| compound | symmetry | system | functional | remark | volume [Å³ per atom] | lab value |
|---|---|---|---|---|---|---|
| cubic antiperovskite Ca3GeO | Pm-3m | +1% biaxial strain in the (001) plane | WC | - | 20.7 | unstrained Ca3GeO (Pm-3m): volume = 21.14 Å³/atom (diffraction) |
| C12H16NiO2S8 | P-1 | at 2 GPa | r2SCAN+D3(BJ) | - | 10.7 | C12H16NiO2S8 (P-1) at ambient pressure: volume = 12.35 Å³/atom (150 K, diffraction) |
| CdO | Fm-3m | -1% biaxial strain in the (001) plane | PET-MAD-S 1.6 (machine-learned potential) | - | 12.9 | unstrained CdO (Fm-3m): volume = 12.94 Å³/atom (diffraction) |
| Ag2Li2TiS4 | I-42m | +1% uniaxial strain along [001] | PBEsol | - | 20.2 | - |
| Ga5P2As2Sb | R3m | - | r2SCAN | - | 22.9 | - |
| GaAl3SbAs3 | P3m1 | +1.2% biaxial strain in the (0001) plane | GFN1-xTB (tight binding) | - | 23.6 | - |
| Pt2Sn3 | P21/m | +3% biaxial strain in the (010) plane | PBEsol | - | 22.6 | unstrained Pt2Sn3 (P63/mmc): volume = 21.08 Å³/atom (diffraction) |
| Zr2MnSi2 | C2/m | - | PBEsol | - | 15.9 | - |
| La2CoSiGe | Cm | - | r2SCAN | - | 22.8 | - |
| BaBiSbO6 | P312 | - | PBEsol | - | 16.5 | - |
| BaRuPF | P4/nmm | +2% uniaxial strain along [100] | PET-MAD-S 1.6 (machine-learned potential) | - | 19.7 | - |
| Zr2Sn | Pnma | - | r2SCAN | - | 22.3 | - |
| Ni5Cu | P-6m2 | -1.5% biaxial strain in the (0001) plane | r2SCAN | - | 10.5 | - |
| BaHfP2 | R-3m | - | r2SCAN | - | 24.6 | - |
| C42H24N16S2 | P-1 | - | HSE06+D3(BJ) | - | 11.3 | - |
| gray As | R-3m | +1.2% biaxial strain in the (0001) plane | PET-OMat-S+D3(BJ) (machine-learned potential) | - | 21.4 | unstrained As (R-3m): volume = 21.52 Å³/atom (299 K, diffraction) |
| Ti2PtSe6 | C2/m | at 6 GPa | r2SCAN+rVV10 | - | 20.0 | - |
| ZrTiNi2Si2 | R3m | - | LDA | - | 14.6 | - |
| ordered MoS0.5Se1.5 | P3m1 | - | GFN1-xTB (tight binding) | doubtful: it relaxed to a cell whose proportions differ from the given one's by over 8% | 19.6 | - |
| Ta4AlSn | I422 | - | r2SCAN+SOC | - | 18.2 | - |
| K2Au2HfTe4 | C222 | - | HSE06 | - | 32.7 | - |
| CsYS2 | P6_3/mmc | - | MACE-MPA-0 (machine-learned potential) | - | 29.4 | - |
| ordered BaS0.25Se0.75 | R-3m | - | r2SCAN | - | 35.7 | - |
| ordered GeS0.5Te0.5 | R3m | +0.75% biaxial strain in the (0001) plane | optB88-vdW | - | 25.8 | - |
| Rb5AgO2Se | P4/mmm | - | PBEsol | - | 31.8 | - |
| NaTiS2 | P-3m1 | - | PET-MAD-S 1.6 (machine-learned potential) | - | 18.0 | NaTiS2 (R-3m): volume = 17.87 Å³/atom (diffraction) |
| MoCr2Ge | Ama2 | -3% biaxial strain in the (010) plane | r2SCAN | - | 12.5 | - |
| VNiAs | Pnma | +1% uniaxial strain along [100] | PET-MAD-S 1.6 (machine-learned potential) | - | 12.8 | - |
| Fe3Pt2Ni3 | R3m | - | r2SCAN | - | 12.6 | - |
| ZrSi4C5 | P3m1 | - | SCAN | - | 11.4 | - |
| YScGe | I4/mmm | - | r2SCAN | - | 23.3 | - |
| ordered Hg0.5Cd0.5S | R3m | - | Stillinger-Weber (force field) | - | 25.0 | - |